Computed values

formula, space group, case, method, atomic volume [Å3/atom], measured
double perovskite Ba2CuOsO6, -, -3% equibiaxial strain in (001), PBEsol, 13.2, -
trigonal Bi4As2Se3, P-3m1, [1-100] axis strained uniaxially by -0.75%, HSE06+D3, 27.8, -
Hf2CrSi2, C2/m, spins ferromagnetic, PBEsol, 15.8, -
cubic uranium trisilicide, Pm-3m, -, HSE06, 15.9, volume = 16.36 Å³/atom (diffraction)
beta-silver gallium oxide, -, -, PBEsol, 13.4, "volume = 13.59 Å³/atom (293 K, diffraction)"
CsRb3Cu2Sn2, Pm, +0.5% biaxial strain in the (010) plane, PBEsol, 38.6, -
zinc-blende SiGe, F-43m, +1% uniaxial strain along [001], OFR2, 21.2, -
trigonal SbS, P-3m1, -, rVV10, 26.5, -
tetragonal PdZn8, I4/mmm, -, SG4, 13.8, -
orthorhombic V6WFe, Amm2, +0.5% equibiaxial strain in (001), r²SCAN+rVV10, 13.0, -
HfPb, Cmcm, -, PET-OMat-S (machine-learned potential), 23.9, -
rhombohedral Ba6Ni5O15, R32, -, PBEsol, 13.6, -